## Li2SiO3 (Cmc21)
GW (G0W0 from r2SCAN) results
calculated band gap: 8.9 eV

## TaReO6 (No. 225)
DFT-HSE06 results
calculated band gap: 1.6 eV

## CaTiCl6 (No. 149)
DFT-HSE06 results
calculated band gap: 3.5 eV

## Th2(CN2)N2 (P-3m1)
DFT-r2SCAN results
calculated band gap: 2.4 eV

## NaTa(BO3)2 (No. 148)
DFT-r2SCAN results
calculated band gap: 4.5 eV

## RbSiHSe (No. 11)
DFT-HSE06 results
calculated band gap: 1.5 eV

## Ba3RhO (No. 62)
r2SCAN+rVV10 results
calculated band gap: 0.0 eV

## CsPaO3 (No. 12)
r2SCAN+rVV10 results
calculated band gap: 3.4 eV

## CdSnF6 (R-3)
an optimally tuned hybrid with spin-orbit coupling results
calculated band gap: 9.2 eV

## PrNi2Si2 (No. 139)
DFT-r2SCAN results
remark: 4f levels left out
calculated band gap: 0.0 eV

## bismuth(III) bromide (No. 12)
r2SCAN+rVV10 results
calculated band gap: 3.0 eV

## Cs2Sn2S3 (No. 199)
DFT-HSE06 results
calculated band gap: 1.6 eV

## half-Heusler LiMgP
DFT-HSE06 results
calculated band gap: 2.1 eV
experiment: band gap 2.3 eV (cubic MgAgAs type (C1b, half-Heusler), powder, 300 K, UV-Vis diffuse reflectance)

## Na2GeS3 (No. 36)
r2SCAN+rVV10 results
calculated band gap: 2.9 eV

## zinc blende copper monoiodide
HSE06+D3 results
calculated band gap: 2.7 eV
experiment: band gap 3.1 eV (γ, direct)

## BaTi2Al20 (No. 227)
DFT-r2SCAN results
calculated band gap: 0.0 eV

## Zr5Al2C3 (No. 166)
DFT-r2SCAN results
calculated band gap: 0.0 eV

## gallium(I) iodide (No. 63)
HSE06+D3 results
calculated band gap: 1.7 eV

## ZrMnP (No. 62)
DFT-r2SCAN results
calculated band gap: 0.0 eV

## cadmium tellurate (No. 14)
DFT-HSE06 results
calculated band gap: 2.1 eV

## NdIr4B4 (P42/n)
DFT-r2SCAN results
remark: 4f levels left out
calculated band gap: 0.0 eV

## CsLaCdSe3 (No. 63)
r2SCAN+rVV10 results
calculated band gap: 2.6 eV

## YTaON2 (No. 40)
DFT-r2SCAN results
calculated band gap: 1.2 eV
experiment: YTaON2 (alloy, Pnma): band gap 2.1 eV (diffuse reflectance)

## GaAlS3 (Cc)
DFT-HSE06 results
calculated band gap: 3.4 eV

## Ba2AuAl (No. 38)
DFT-r2SCAN results
calculated band gap: 0.0 eV

## α-sodium aluminum dioxide
DFT-HSE06 results
calculated band gap: 6.9 eV

## AcInTe2 (No. 225)
r2SCAN+rVV10 results
calculated band gap: 0.7 eV

## BaPtZn (No. 129)
DFT-r2SCAN results
calculated band gap: 0.0 eV

## Th3GeS2 (No. 139)
DFT-PBE results
calculated band gap: 0.0 eV

## La2ThSi4 (P6/mmm)
r2SCAN+rVV10 results
calculated band gap: 0.0 eV

## NaF (Pm-3m)
TASK results
calculated band gap: 10.3 eV
experiment: NaF (Fm-3m): band gap 11.5 eV (approximate value)

## PbTaF7 (No. 15)
DFT-r2SCAN results
calculated band gap: 5.4 eV